Benchmark for Sr3Au8Sn3 (Pnnm)

Volume
- calculated, DFT (r2SCAN): 23.32 Å³/atom
- experiment: 22.72 Å³/atom (273 K, diffraction)